Computed values

YGa₃Te₄ in I422
functional: r2SCAN
formation energy: -0.5 eV/atom

Pb₂SbVO₆ in Amm2, +2% uniaxial deformation along [010]
functional: LAK
theoretical band gap: 0.0 eV

MoCo₂NiSi₈ in R3m
functional: SevenNet-l3i5 (machine-learned potential)
remark: without LO-TO splitting
highest zone-center phonon: 440 cm-1

WGe₂ in I4/mmm, +1.5% uniaxial deformation along [001]
functional: PBEsol
density of states within about 0.2 eV of the Fermi level: 0.310 states/eV per atom
mean Fermi velocity: 4.827 10⁵ m/s
energy relative to the unstrained cell: 3.331 meV/atom
uniaxial stress, positive in tension: 4.744 GPa

MoFeNi₂P₂ in Amm2, under biaxial strain of -1% in the (001) plane
functional: PBEsol
density of states within about 0.4 eV of the Fermi level: 0.663 states/eV per atom
spin polarisation near the Fermi level: -29.97 %
largest spin moment on one atom: 1.695 μB
energy relative to the unstrained cell: 2.621 meV/atom
mean in-plane stress, positive in tension: -3.547 GPa

Na₂SnV₃O₈ in Cc
functional: r2SCAN
magnetic moment: 0.4 μB/atom

InAl₂BP₄ in P3m1
functional: GFN1-xTB (tight binding)
volume: 20 Å³/atom

Al₂SeS, freestanding sheet, ε_biax = -2% in plane
functional: PBE
remark: doubtful
electron affinity: 4.0 eV

Na₂SeO in P31m
functional: PBEsol
hole mass (harmonic mean over directions): 2.131 m_e

TiSiO₄ in Ima2
functional: rigid-ion Morse (force field)
volume: 22 Å³/atom

HfO₂ in P4₂/nmc, under biaxial strain of +1.5% in the (001) plane
functional: PBE
volume: 12 Å³/atom
measured: unstrained HfO2 (P21/c): volume = 11.53 Å³/atom (diffraction)

CuZnAlP₂ in Pmmm
functional: PBE
density: 3.982 g/cm³
mean distance to the nearest neighbour: 2.449 Å
lattice constant a: 3.562 Å
lattice constant b: 3.807 Å
lattice constant c: 6.700 Å
mean distance from the P site to its 6 nearest neighbours: 2.468 Å

Mn₂AlSb in P2₁
functional: PBE
mean distance from the Sb site to its 7 nearest neighbours: 2.665 Å

CsRbClI in P4mm, under biaxial strain of -3.6% in the (001) plane
functional: MACE-MPA-0 (machine-learned potential)
volume: 49 Å³/atom

WHfS₂Te₂ in P6̄m2, under biaxial strain of -0.5% in the (0001) plane
functional: rev-vdW-DF2
density of states within about 0.2 eV of the Fermi level: 0.494 states/eV per atom

Ruddlesden-Popper Sr₂SnO₄ in I4/mmm, under biaxial strain of -1% in the (001) plane
functional: PBEsol
hole mass (harmonic mean over directions): 1.300 m_e
energy relative to the unstrained cell: 2.333 meV/atom
mean in-plane stress, positive in tension: -2.358 GPa

Sc₃CoC₄ in Immm, under biaxial strain of +2% in the (001) plane
functional: LDA
remark: doubtful: the k-mesh, or the interpolation on it, may be too coarse
density of states within about 0.2 eV of the Fermi level: 0.426 states/eV per atom

Mn2CoNiSb2 in R3m, +1.6% biaxial strain in the (11-20) plane
functional: PBE
strain normal to the (11-20) plane: -1.363 %

Bi₂Se in P3̄m1, under biaxial strain of +2.4% in the (101̄0) plane
functional: r2SCAN
theoretical band gap: 0.0 eV

Zn₂SSe in R3m, at p = 2 GPa
functional: Stillinger-Weber (force field)
volume: 21 Å³/atom

PdZn₃ in P6̄m2
functional: CHGNet 0.3.0 (machine-learned potential)
remark: doubtful: it relaxed to a cell whose proportions differ from the given one's by over 8%
elastic constant C44: 4.75 GPa
Poisson's ratio (Hill average): 0.442
longitudinal speed of sound in a polycrystal: 3.346 km/s
transverse speed of sound in a polycrystal: 1.079 km/s
elastic Debye temperature: 147.9 K

Sc₃GaO₆ in R3, at p = 12 GPa
functional: LDA
remark: doubtful
hole mass (harmonic mean over directions): 1.353 m_e

ScGaAl₂Se₆ in R3
functional: PBEsol
formation energy: -0.9 eV/atom

SiMoN₂Cl₄ in Amm2
functional: rev-vdW-DF2
hole mass (harmonic mean over directions): 1.277 m_e

BaSnO2S in P4mm
functional: PBE
remark: doubtful
density of states within about 0.2 eV of the Fermi level: 0.036 states/eV per atom

KAu₃S₂ in C2/m, +0.75% uniaxial deformation along [001]
functional: PBE0@PBE
theoretical smallest direct gap: 2.878 eV

Bi₃SbTe₆, freestanding sheet, ε_biax = +3.2% in plane
functional: MS2
electron affinity: 4.8 eV

MgZn2O3 in C2/m, +1.6% uniaxial strain along [100]
functional: LDA
volume: 9 Å³/atom

α-LiAlO2 in R-3m
functional: PBE
remark: without LO-TO splitting
highest zone-center phonon: 704 cm-1

AgInSeS in I2₁2₁2₁
functional: LAK
electron effective mass: 0.14 m_e

Zn₂PI in P6̄m2, at p = 0.5 GPa
functional: PBEsol
density of states at the Fermi level: 0.186 states/eV per atom
mean Fermi velocity: 5.554 10⁵ m/s

AlN in F4̄3m
functional: PBEsol
volume: 11 Å³/atom
measured: AlN (P63mc): volume = 10.43 Å³/atom (diffraction)